Calculated properties

Q: What does r²SCAN give for Ra4Ba2Hf5TiO18 (C2/m)?
A: The electronic dielectric constant is 4.61, the wavenumber of the softest optical phonon is 67 cm-1 and the highest Γ-point phonon frequency including LO–TO splitting is 774 cm-1.

Task: estimate the r²SCANh result for ZnI2Cl (C2).
Answer: electronic dielectric constant 3.73, lowest zone-center optical phonon frequency 26 cm-1 and highest Γ-point phonon frequency including LO–TO splitting 293 cm-1

Q: What does HSE06+D3 give for cubic AlSb?
A: The electronic dielectric constant is 9.77, the lowest zone-center optical phonon frequency is 334 cm-1 and the highest Γ-point phonon frequency including LO–TO splitting is 353 cm-1.
In experiments on it, the electronic permittivity is 10.24.

Q: What does r²SCANh give for Ba4Zr3TiO12 (I4mm)?
A: The electronic dielectric constant is 4.52, the lowest zone-center optical phonon frequency is -58 cm-1 and the highest Γ-point phonon frequency including LO–TO splitting is 804 cm-1.

Q: What does PBE0 give for RbHfF5 (P-1)?
A: The electronic dielectric constant is 2.25, the lowest zone-center optical phonon frequency is 36 cm-1 and the highest Γ-point phonon frequency including LO–TO splitting is 591 cm-1.

Task: estimate the r²SCAN result for NaBa4Be2Zr2B6O18Cl3 (P42nm).
Answer: electronic dielectric constant 2.94, lowest zone-center optical phonon frequency 18 cm-1, highest Γ-point phonon frequency including LO–TO splitting 1437 cm-1 and average polar-mode frequency ⟨ω⟩ 67 cm-1

Q: What does r²SCANh give for LiTiOF3 (Pc)?
A: The electronic dielectric constant is 3.03, the lowest zone-center optical phonon frequency is 85 cm-1 and the highest Γ-point phonon frequency including LO–TO splitting is 960 cm-1.

Q: What does HSE06 give for Zr2TiO6 (P4_2/mnm)?
A: The electronic dielectric constant is 4.83, the lowest zone-center optical phonon frequency is 72 cm-1 and the highest Γ-point phonon frequency including LO–TO splitting is 801 cm-1.

Task: estimate the r²SCAN result for KBaTiNbO6 (Pm).
Answer: electronic dielectric constant 5.10, lowest zone-center optical phonon frequency 111 cm-1, highest Γ-point phonon frequency including LO–TO splitting 838 cm-1 and average polar-mode frequency ⟨ω⟩ 175 cm-1

Q: What does HSEsol give for Cu2B2Se3S (Pmn2_1)?
A: The electronic dielectric constant is 7.48, the lowest zone-center optical phonon frequency is 69 cm-1 and the highest Γ-point phonon frequency including LO–TO splitting is 754 cm-1.

Q: What does HSE06, on the structure from r²SCAN+U give for CuBe4O5 (P4_2/mmc)?
A: The electronic dielectric constant is 3.44.

Task: estimate the r²SCAN0 result for Hf2ZrO6 (I4_1/amd).
Answer: electronic dielectric constant 3.58, lowest zone-center optical phonon frequency 30 cm-1 and highest Γ-point phonon frequency including LO–TO splitting 801 cm-1

Task: estimate the r²SCAN result for Ca5(BO3)3F (Cm).
Answer: electronic dielectric constant 2.79, lowest zone-center optical phonon frequency 36 cm-1 and highest Γ-point phonon frequency including LO–TO splitting 1373 cm-1

Task: estimate the r²SCANh result for CuTaO3 (R-3c).
Answer: electronic dielectric constant 6.67, lowest zone-center optical phonon frequency 45 cm-1 and highest Γ-point phonon frequency including LO–TO splitting 879 cm-1

Q: What does r²SCAN0 give for Ba2Mg(BO3)2 (R-3m)?
A: The electronic dielectric constant is 3.08, the lowest zone-center optical phonon frequency is 63 cm-1 and the highest Γ-point phonon frequency including LO–TO splitting is 1377 cm-1.

Task: estimate the r²SCAN result for pyrochlore-type WO3.
Answer: electronic dielectric constant 5.34, lowest zone-center optical phonon frequency -174 cm-1 and highest Γ-point phonon frequency including LO–TO splitting 986 cm-1
As measured, WO3 (P21/c) has an electronic permittivity of 5 (300 K).

Q: What does HSE06 give for chalcopyrite CuBSe2?
A: The electronic dielectric constant is 7.71, the lowest zone-center optical phonon frequency is 75 cm-1 and the highest Γ-point phonon frequency including LO–TO splitting is 626 cm-1.

Q: What does r²SCAN give for PbGeTe2 (R3m)?
A: The electronic dielectric constant is 31.27.

Q: What does r²SCANh give for Li2Si(CN2)3 (R-3c)?
A: The electronic dielectric constant is 3.55, the lowest zone-center optical phonon frequency is 97 cm-1 and the highest Γ-point phonon frequency including LO–TO splitting is 2346 cm-1.

Q: What does r²SCANh give for K2AgAuS2 (C2/m)?
A: The electronic dielectric constant is 3.68, the lowest zone-center optical phonon frequency is 61 cm-1 and the highest Γ-point phonon frequency including LO–TO splitting is 375 cm-1.

Task: estimate the HSE06 result for Mg3Al2N4 (P-3m1).
Answer: electronic dielectric constant 4.59, lowest zone-center optical phonon frequency 154 cm-1 and highest Γ-point phonon frequency including LO–TO splitting 915 cm-1

Task: estimate the r²SCAN result for Y2Zr2O7 (Ama2).
Answer: electronic dielectric constant 4.37, lowest zone-center optical phonon frequency 71 cm-1, highest Γ-point phonon frequency including LO–TO splitting 793 cm-1, average polar-mode frequency ⟨ω⟩ 182 cm-1 and smallest principal static dielectric constant 23.7

Q: What does PBE0 give for CaFe2O4-type BaLa2O4?
A: The electronic dielectric constant is 3.95, the lowest zone-center optical phonon frequency is 39 cm-1, the highest Γ-point phonon frequency including LO–TO splitting is 559 cm-1 and the average polar-mode frequency ⟨ω⟩ is 94 cm-1.

Q: What does r²SCAN give for Y7Ac8ScO24 (P-1)?
A: The electronic dielectric constant is 4.18, the lowest zone-center optical phonon frequency is 56 cm-1, the highest Γ-point phonon frequency including LO–TO splitting is 620 cm-1 and the average polar-mode frequency ⟨ω⟩ is 107 cm-1.

Q: What does r²SCAN+U give for V2Mo2O11 (P1)?
A: The electronic dielectric constant is 4.95, the wavenumber of the softest optical phonon is 59 cm-1, the highest Γ-point phonon frequency including LO–TO splitting is 1043 cm-1, the highest principal index of refraction is 2.38 and the max. principal BEC of Mo is 9.99 e.

Q: What does HSE06, on the structure from r²SCAN give for YTiRuO6 (P2_1/c)?
A: The electronic dielectric constant is 6.52.

Q: What does r²SCANh give for NaTiOF3 (Cmc2_1)?
A: The electronic dielectric constant is 2.74, the lowest zone-center optical phonon frequency is 39 cm-1 and the highest Γ-point phonon frequency including LO–TO splitting is 1033 cm-1.

Task: estimate the r²SCAN+U result for ZrWO5 (P4/n).
Answer: electronic dielectric constant 4.56, lowest zone-center optical phonon frequency 69 cm-1, highest Γ-point phonon frequency including LO–TO splitting 975 cm-1, lowest IR-active phonon frequency 163 cm-1 and birefringence in the static limit 1.79

Q: What does PBE0 give for Ra2LuTaO6 (P-3m1)?
A: The electronic dielectric constant is 4.01, the lowest zone-center optical phonon frequency is 12 cm-1 and the highest Γ-point phonon frequency including LO–TO splitting is 845 cm-1.

Task: estimate the r²SCAN result for SrTi2O5 (C2).
Answer: electronic dielectric constant 5.44, lowest zone-center optical phonon frequency 85 cm-1, highest Γ-point phonon frequency including LO–TO splitting 831 cm-1, lowest IR-active phonon frequency 85 cm-1 and birefringence in the static limit 3.02

Q: What does r²SCAN give for KTe2O6 (R-3m)?
A: The electronic dielectric constant is 5.28, the lowest zone-center optical phonon frequency is -12 cm-1 and the highest Γ-point phonon frequency including LO–TO splitting is 775 cm-1.

Task: estimate the HSE06, on the structure from r²SCAN+U result for NiHfO3 (R3c).
Answer: electronic dielectric constant 4.28